Sr2Ag2CoO2Se2 in I4/mmm; r²SCAN; formation energy -1.51 eV/atom
SnGeAs2 in I-42d; OFR2; computed band gap 0.00 eV
ordered ZrSi0.5Ge0.5O4 in I-4m2; SevenNet-l3i5+D3(BJ) (machine-learned potential); bulk modulus 207 GPa
AgAlP2SeS5 in P1; HSE06+D3; computed smallest direct gap 3.159 eV; hole mass (harmonic mean over directions) 0.920 m_e
Ba2Hf13O22 in Cmce, lattice fixed to that of Ba2Ti13O22; PBEsol; density of states within about 0.4 eV of the Fermi level 0.233 states/eV per atom
BaCaNH in P63mc, +2.4% uniaxial strain along [0001]; TASK; electron effective mass 2.89 m_e
Ba2PbTiO6 in Fm-3m; WC; computed band gap 1.63 eV
CaCdSn in P63/mmc; r²SCAN; formation energy -0.53 eV/atom
SrCa3Co2Ag2N2 in Fmmm; PBEsol (remark: without LO-TO splitting); highest zone-center phonon 847 cm-1
NiCu6 in R-3; PET-OMat-S (machine-learned potential); formation energy 0.00 eV/atom
β-Nb2C in P-31m; PBEsol; density of states within about 0.2 eV of the Fermi level 0.436 states/eV per atom
TaMnSe5 in P2_1/m, uniaxial strain ∥ [010]: -0.75%; PBEsol+DMFT (remark: not the ground state); largest lasting moment of a d shell in the paramagnet 3.641 μB; largest instantaneous moment of a d shell 3.799 μB
InSeF in C2/m; vdW-DF-cx; hole mass (harmonic mean over directions) 0.701 m_e
V4MnIr5 in P4/mmm; LDA; magnetic moment 0.08 μB/atom
C8H6Te2 in P2_1/c; HSE06+D3; computed band gap 2.83 eV
ZrTe3 in P4/nmm; PBEsol (remark: doubtful); density of states within about 0.2 eV of the Fermi level 0.667 states/eV per atom
K2BaIrO5 in Immm; MACE-MPA-0 (machine-learned potential); shear modulus (Hill average) 29.17 GPa; Young's modulus (Hill average) 75.10 GPa; Poisson's ratio (Hill average) 0.287; longitudinal speed of sound in a polycrystal 4.269 km/s; transverse speed of sound in a polycrystal 2.332 km/s; elastic Debye temperature 302.4 K
Cd4ZnHgSe5Te in Cm, -1.5% uniaxial strain along [001]; HSE06; longest distance from Hg to its first shell of neighbours 2.774 Å; mean transverse strain 0.544 %
ScPtCu2 in P4/mmm; r²SCAN; volume 14.6 Å³/atom
WNiP in P-62m; MACE-MPA-0 (machine-learned potential); volume 12.2 Å³/atom
SrPdCl6 in R-3m; PET-MAD-S 1.6 (machine-learned potential) (remark: doubtful: it relaxed to a cell whose proportions differ from the given one's by over 8%); elastic constant C44 20.54 GPa; Poisson's ratio (Hill average) 0.133; longitudinal speed of sound in a polycrystal 3.180 km/s; transverse speed of sound in a polycrystal 2.068 km/s; elastic Debye temperature 217.5 K
Pb2ZnGe2O7 in P-42_1m, pressurized to 9 GPa; DD-RSH-CAM; onset of strong absorption (10 per μm) 5.705 eV; reflectance at 589 nm 10.54 %; refractive index at 589 nm 1.961; extinction coefficient at 589 nm 0.000; refractive index at 193 nm 2.700; extinction coefficient at 193 nm 0.712
C3H7NO2 in P-1, pressurized to 2 GPa; LC-ωPBE; computed smallest direct gap 13.53 eV
Hf6MnAsP in P-6, magnetic ordering: ferromagnetic; LDA (remark: doubtful: it includes the strain energy of another functional's geometry); formation energy -0.70 eV/atom
Ca2Cu2BiSb in P-4m2; r2SCAN+SOC; formation energy -0.62 eV/atom
ZrMo3 in Fm-3m, lattice fixed to that of TiMo3; PBEsol; computed band gap 0.00 eV
MgZnO2 in I-42d, -0.75% biaxial strain in the (001) plane; evGW@r2SCAN; computed smallest direct gap 5.125 eV [experimental value: MgZnO2 (alloy, P63mc): band gap 4.5 eV (film)]
Pb4SiC5 in R3m; PET-OMat-S (machine-learned potential) (remark: doubtful: it includes the strain energy of another functional's geometry); formation energy 1.60 eV/atom
ordered GaTe0.5Se0.25S0.25 in Pm, uniaxial strain ∥ [010]: +2%; HSE06+D3 (remark: doubtful: the cells may differ in a second way, such as a distortion that only some of them made, so their differences needn't come from the stated change); computed band gap 1.04 eV
OsTe2Br12 in C2/m; r²SCAN (remark: doubtful: it includes the strain energy of another functional's geometry); formation energy -0.49 eV/atom
PtNi2In4 in R-3m, uniaxial strain ∥ [0001]: -1.5%; r²SCAN; density of states within about 0.2 eV of the Fermi level 0.556 states/eV per atom; energy relative to the unstrained cell 0.743 meV/atom; uniaxial stress, positive in tension -0.599 GPa
CrPtPd6 in P4/mmm; PET-OMat-S (machine-learned potential); lowest optical phonon at the zone centre (negative if imaginary) 79.28 cm⁻¹